Compound  Space group  Case  Functional  Result  expt.
zinc blende cadmium telluride  F4̄3m, cubic  +1% uniaxial strain along [111]  HSE06 hybrid DFT  calculated min. direct gap 1.366 eV  unstrained CdTe (F-43m): band gap 1.44 eV
B₃PAsSb  Cm, monoclinic  -  DFT (PBEsol)  conduction-band effective mass 0.29 m_0  -